Cu2C3N3H5I2 (P-1): theory against experiment

Volume. Calculations give 14.43 Å³/atom with r2SCAN+rVV10. In the lab it is 15.11 Å³/atom (293 K, diffraction).